Calculated properties

Mg3Te2Se (space group Cc)
functional: DD-r2SCANH with spin-orbit coupling
computed E_gap: 3.81 eV

Sc5Te3 (space group P63/mcm)
functional: r2SCAN+rVV10, with faces that a learned potential relaxed and DFT didn't
energy of formation of a 5 nm nanocrystal based on surface slabs optimised with an ML potential instead of DFT: -0.795 eV atom⁻¹

CaMn7O12 (space group Im-3), neutral O-site vacancy (V_O)
functional: DFT-r2SCAN
vacancy-induced change in total magnetic moment: 2 μ_B

ScGeTe3 (space group R-3), (0001) facet
functional: r2SCAN+rVV10
semilocal ionisation potential IP = E_vac − E_V: 5.59 eV
electron affinity χ from a semilocal functional: 4.89 eV

Gd2Mo4O15 (space group P21/c)
functional: r2SCAN+U
V/N: 16.3 A^3/atom
experiment: Gd2Mo4O15 (P-1): volume = 15.09 Å³/atom (296 K, diffraction)

Al24RuB7N32 (space group P1)
functional: DFT-HSE06
computed E_gap: 2.35 eV

HfSn2 (space group P6222), (11-21) surface
functional: DFT-r2SCAN
r²SCAN adsorption energy of H: -0.48 eV

perovskite LuGaO3, (1 1 2) facet
functional: DFT-r2SCAN
surface energy σ: 1.49 J/m^2

Ba2YPaO6 (space group Fm-3m)
functional: DFT-HSE06
computed E_gap: 5.54 eV

Ag2PbHgSe2S2 (space group C2), (0 1 0) facet
functional: r2SCAN+rVV10
surface energy σ: 0.38 J/m^2

Pd7Au4Cd (space group P-1), (-121) surface
functional: RPBE
surface energy σ: 0.86 J/m^2

ErPt (space group Pnma), (1 0 1) facet
functional: DFT-r2SCAN
surface energy σ: 1.36 J/m^2

Rb2SnTe5 (space group I4/mcm)
functional: DFT-HSE06
computed minimum direct band gap: 1.09 eV

rock-salt scandium mononitride, no spin
functional: DFT-r2SCAN
elastic shear modulus: 169 GPa
elastic modulus (E): 401 GPa

AgAlO2 (space group P63/mmc)
functional: the study of doping limits (r2SCAN, against HSE06's band edges)
n-type doping limit below the conduction band minimum: 0.55 eV
p-type dopability limit above the valence band edge: -0.61 eV

Ag2MgGeO4 (space group I-4), neutral O-site vacancy (V_O)
functional: r2SCAN with the RPA's correction
formation energy of a neutral O vacancy including the random phase approximation correction: 3.43 eV

Sr2NbO3N (space group Cmcm)
functional: G0W0 from r2SCAN (with r2SCAN's spin-orbit coupling added)
minimum vertical band gap from one-shot GW with spin-orbit coupling: 1.77 eV
computed energy difference between the lowest direct and fundamental quasiparticle gaps (G₀W₀ including spin–orbit coupling): 0.00 eV

MnCuGa (space group Imma)
functional: a learned potential, on slabs that it relaxed and DFT didn't
area-weighted surface energy of the Wulff shape (MLIP-relaxed slabs, no DFT relaxation): 1.45 J/m^2
relative area of the predominant {hkl} family on the equilibrium crystal shape (ECS), from MLIP-optimized slabs without DFT reoptimization: 29 %
flatness of the equilibrium crystal shape from slabs relaxed with a machine-learning potential rather than DFT: 1.208
Wulff shape elongation (MLIP-relaxed slabs, no DFT relaxation): 1.01
sphericity of the equilibrium crystal shape from slabs relaxed with a machine-learning potential rather than DFT: 0.97

HgTl2Te (space group R-3m), neutral Hg vacancy
functional: r2SCAN+rVV10
vacancy-induced change in total magnetic moment: 0.00 μ_B

Rh5Si3 (space group Pbam)
functional: DFT-r2SCAN
current spin polarization P (majority minus minority): 0.00 %
minimum plasma frequency over all directions: 2.12 eV
maximum directional plasma frequency ω_p,max: 3.03 eV
electron mean free path–resistivity product λρ_0: 19.3 10⁻¹⁶ Ω m²
minimum ρλ over the transport axes: 16.4 10⁻¹⁶ Ω m²
(ρλ)_max (worst axis): 29.8 10⁻¹⁶ Ω m²

Na6LiBa2 (space group C2/m)
functional: r2SCAN+rVV10
remark: the magnetic order is undecided
largest atomic magnetic moment: 0.08 μ_B
J_s: 0.02 T
absolute spin polarisation at the Fermi level: 5 %
lowest energy among non-FM spin configurations, referenced to FM: 3 meV per magnetic atom

Pr5As4Te (space group Immm)
functional: DFT-r2SCAN
E_f: -1.79 eV atom⁻¹

La5Pt2O12 (space group C2/m)
functional: r2SCAN+rVV10
crystallographic density D_x: 7.29 g cm⁻³
energy relative to competing phases: 0 meV atom⁻¹
E_coh per atom: 6.32 eV atom⁻¹

SrV2O5 (space group Pmmn)
functional: r2SCAN+U, for its lowest face
surface formation energy per unit area: 0.85 J/m^2
ionisation energy (IE) for this crystal face: 4.36 eV

Zr3Nb2Ga3 (space group P63/mcm), (11-22) facet
functional: DFT-r2SCAN
surface energy σ: 2.08 J/m^2

Mg2Zn5 (space group P6/mmm), no spin
functional: DFT-r2SCAN
crystallographic density D_x: 5.53 g cm⁻³
E_coh per atom: 1.57 eV atom⁻¹
density of states at the Fermi level: 0.32 per eV per atom

Cu4Mo5O17 (space group P-1)
functional: DFT-r2SCAN
elastic shear modulus: 33 GPa
elastic modulus (E): 88 GPa

K2AgTaS4 (space group Fddd)
functional: r2SCAN+rVV10
E_f: -1.19 eV atom⁻¹

Ca2RhZn6 (space group P-3m1), (11-20) facet
functional: DFT-r2SCAN
work function: 3.44 eV

Ga2GeI8 (space group C2/m)
functional: DD-r2SCANH with spin-orbit coupling
smallest vertical gap relative to the band gap E_g, both from DD-r2SCANH: 0.21 eV

Ca2Ir (space group I4/mcm)
functional: DFT-r2SCAN
crystallographic density D_x: 5.99 g cm⁻³
energy relative to competing phases: 53 meV atom⁻¹
E_coh per atom: 4.08 eV atom⁻¹
density of states at the Fermi level: 0.53 per eV per atom

C14 W2Ni3Si, (20-23) facet
functional: DFT-r2SCAN
surface energy σ: 3.21 J/m^2